Task: estimate the RPBE result for Co4Nb2O9 [P-3c1].
Answer: spin moment per Co atom 2.46 Bohr magnetons
Experimentally, Co4Nb2O9 (P-3c1) has an ordered moment of 2.32 μB (trigonal, for Co, neutron diffraction).

Q: What does BEEF-vdW give for rock-salt CaO [Fm-3m]?
A: The elastic tensor component C33 is 193 GPa, the elastic tensor component C44 is 76.2 GPa and the elastic tensor component C66 is 76.2 GPa.
As measured, it has a C44 of 81 GPa (NaCl type, single crystal, 298 K, adiabatic).